Crystal, Space group, System, Theory, Remark, Result, observed
ZrTa2Rh9, P-3m1, -1% uniaxial strain along [11-20], HSE03, -, cell volume per atom 14.4 Å³/atom, -
GeNaSb, P6_3mc, +2% biaxial strain in the (0001) plane, PET-OMat-S (machine-learned potential), -, lowest ω_opt(Γ) (< 0 if imaginary) 29.61 cm-1, -
ilmenite CdO3Sn, R-3, -, LDA, -, calculated band-gap energy 1.27 eV, band gap 3.07 eV (ilmenite)
In2GaAlSb2As2, P1, -, PBEsol, -, cell volume per atom 28.2 Å³/atom, -
AuNaORb2, P4/mmm, -, HSE06, -, calculated band-gap energy 1.67 eV, -
B2 PtSc, Pm-3m, -, r2SCAN, -, cell volume per atom 17.8 Å³/atom, volume 17.48 Å³/atom (diffraction)
Pb4Se3Te, Pmmm, -, PET-MAD-S 1.6 (machine-learned potential), -, formation energy per atom -0.63 eV atom⁻¹, -
BaBi2Mg2O8, R-3, -, PBEsol, -, lowest ω_opt(Γ) (< 0 if imaginary) -39.80 cm-1, -
ordered PbGe0.25Sn0.75, Amm2, -, r2SCAN, -, formation energy per atom 0.14 eV atom⁻¹, -
AgBi2CoIn2, F222, -, r2SCAN, -, formation energy per atom 0.20 eV atom⁻¹, -
BiBr5IInK2, P1, -, PET-OMat-S (machine-learned potential), -, bulk modulus K 12 GPa, -
NaP2RbZn2, P-3m1, -, PET-OMat-S (machine-learned potential), -, G_VRH 26.80 GPa; aggregate Young's modulus Y (VRH) 65.50 GPa; C11 120.6 GPa; C12 34.94 GPa; C13 9.72 GPa; C33 48.13 GPa, -
S3Se3TiZr2, P3m1, -, rVV10, doubtful: the gap is so narrow that the bands may be inverted, hole effective mass mh* harmonically averaged over directions 0.182 m_e, -
CsRbK2I4, P2/m, at 4 GPa, r2SCAN+D3(BJ)-ATM, -, calculated Eg^dir 4.589 eV, -
NbNi, P4/mmm, -, r2SCAN, -, density ρ 8.978 g/cm³; nearest-neighbor distance averaged over all atoms 2.703 Å; length of lattice vector a 2.713 Å; c lattice constant 3.809 Å; average distance from the Nb site to its 12 nearest neighbors 2.707 Å, -
FNa3Se, Pm-3m, -, PBEsol, -, cell volume per atom 18.1 Å³/atom, -